Ni2Lu Laves phase
functional: r2SCAN meta-GGA
lowest optical phonon frequency at Γ (imaginary shown as negative): 117.0 cm-1

Ru2B3 (space group P63/mmc, no. 194), +1% equibiaxial strain in (11-20)
functional: PET-MAD-S 1.6 (machine-learned potential)
strain energy Es: 3.691 meV per atom
avg. in-plane stress (+ = tension): 6.318 GPa

PbCuF6 (space group P-3, no. 147)
functional: SevenNet-0 (machine-learned potential)
remark: doubtful: it relaxed to a cell whose proportions differ from the given one's by over 8%
polycrystalline shear wave velocity: 1.663 km/s
ΘD (elastic): 216.2 K

Pd4CaO8 (space group R-3m, no. 166)
functional: MACE-MPA-0 (machine-learned potential)
elastic modulus C11: 95.15 GPa
elastic modulus C12: 173.5 GPa
elastic modulus C13: 32.38 GPa
elastic modulus C33: 79.95 GPa
elastic modulus C44: -1.81 GPa

AlInScMg (space group Pmmm, no. 47)
functional: RPA@r²SCAN
formation energy: -0.36 eV/atom

Pd3Ni3Co2 (space group P2/m, no. 10), +1% [010] uniaxial strain
functional: DFT (PBEsol)
first-shell Ni bond distance (max.): 2.746 angstrom
average transverse strain: -0.322 %

Cu2LiSc2 (space group I4/mmm, no. 139)
functional: r²SCAN+rVV10
mean atomic volume: 17.3 Å³/atom

Hg4SSeTe2 (space group Ama2, no. 40)
functional: WC
remark: doubtful: it includes the strain energy of another functional's geometry
formation energy: -0.21 eV/atom

KCd2InS4 (space group I-42m)
functional: DFT (PBEsol)
theoretical lowest direct band-gap energy E_dir: 1.214 eV

ZnSnGe2O6 (space group R3, no. 146)
functional: r²SCAN+rVV10
strong optical absorption onset E_onset at 10 μm⁻¹: 3.543 eV
optical reflectance for 589 nm light: 12.19 %
n(589 nm): 2.073
k at 589 nm: 0.000
n(193 nm): 2.016
k at 193 nm: 0.650

Sr3GeH2 (space group Cmcm, no. 63), using the Sr3PbH2 cell parameters
functional: HSE06 hybrid DFT
theoretical energy band gap: 0.52 eV

Hf2GeSiO8 (space group P2/m)
functional: DD-RSH-CAM
theoretical lowest direct band-gap energy E_dir: 4.762 eV

FeNb6Sb2 (space group P-62m, no. 189)
functional: r2SCAN meta-GGA
B0: 177 GPa

Pb3Cd3SSe5 (space group P3m1)
functional: r2SCAN meta-GGA
formation energy: -0.60 eV/atom

InBiSb2Te6 (space group Imm2, no. 44)
functional: DFT (PBEsol)
mean atomic volume: 31.2 Å³/atom

HgPb2STeSe (space group Cm, no. 8)
functional: r2SCAN meta-GGA
mh* (harmonic average over directions): 0.367 m_0

IrTiSr2O6 (space group C2/m, no. 12), using the Sr2HfIrO6 cell parameters
functional: DFT (PBEsol)
DOS near EF (about ±0.2 eV): 0.455 states/eV per atom
Voigt–Reuss–Hill shear modulus: 71.10 GPa
Young's modulus (Voigt–Reuss–Hill average): 181.9 GPa
Poisson's ratio from the Hill-averaged bulk and shear moduli: 0.279
longitudinal sound speed in the polycrystalline material: 5.904 km/s
polycrystalline shear wave velocity: 3.269 km/s

TiGa4O8 (space group C2/m, no. 12)
functional: DFT-LDA
theoretical energy band gap: 2.45 eV

hexagonal Sb2Te (space group P-3m1), +1.5% uniaxial strain along [11-20]
functional: r²SCAN+D3(BJ)
mean atomic volume: 31.8 Å³/atom

IrVSi (space group P-62m, no. 189)
functional: DFT (PBEsol)
DOS near EF (about ±0.2 eV): 0.952 states/eV per atom
spin polarization P close to the Fermi level: 31.32 %
max. atomic spin moment ms: 0.921 Bohr magnetons

NiPd2CoSi4 (space group Pm, no. 6), -2% equibiaxial strain in (001)
functional: MACE-MPA-0 (machine-learned potential)
mean atomic volume: 13.0 Å³/atom

Ti3TaCo4Si4 (space group Pmm2)
functional: DFT (PBEsol)
formation energy: -0.52 eV/atom

GaKGeO4 (space group I-4, no. 82)
functional: DFT (PBEsol)
mean atomic volume: 16.4 Å³/atom

CH4P2O (space group P-421m, no. 113), pressure: 3 GPa
functional: HISS
remark: doubtful
electron effective mass m*: 0.95 m_0

NbRuBa2O6 (space group I4/mmm, no. 139)
functional: DFT (PBEsol)
mean atomic volume: 13.1 Å³/atom

ZrIrSi (space group Pnma), on the lattice of NbIrSi
functional: HSE12s
DOS near EF (about ±0.4 eV): 0.415 states/eV per atom

ZnMg5S2Te4 (space group P3m1, no. 156)
functional: DFT (PBEsol)
density ρ: 3.682 g/cc
average distance from each atom to its closest neighbor: 2.577 angstrom
a-axis lattice constant: 4.310 angstrom
average of the 4 shortest interatomic distances from the Mg site: 2.673 angstrom

Pb3Zn2S3Se2 (space group Imm2, no. 44)
functional: PET-OMat-S (machine-learned potential)
lowest optical phonon frequency at Γ (imaginary shown as negative): -122.9 cm-1

Sc2H2FBr3 (space group P3m1, no. 156), shear strain of +6.75% between the [11-20] and [0001] directions
functional: PET-MAD-S 1.6+D3(BJ) (machine-learned potential)
strain energy Es: 2.122 meV per atom
tangential stress: 0.569 GPa

Cs2UO2Cl4 (space group C2/m), +3% biaxial strain in the (010) plane
functional: r2SCAN meta-GGA
a-axis lattice constant: 12.37 angstrom
lattice constant b: 7.550 angstrom
lattice parameter c: 6.055 angstrom
density ρ: 4.056 g/cc
average distance from each atom to its closest neighbor: 2.548 angstrom
minimum first-shell distance around Cs: 3.430 angstrom
measured: Cs2UO2Cl4 (C2/m): a = 11.929, b = 7.704, c = 5.816 Å (X-ray diffraction, on the paper's own axes)

Pb5Sn2Te7 (space group Immm)
functional: DFT (PBEsol)
mean atomic volume: 32.8 Å³/atom

ErSeBr (space group Pmmn), on the lattice of ErSeI
functional: HSE06+D3(BJ)
net spin moment: 1.00 μ_B/atom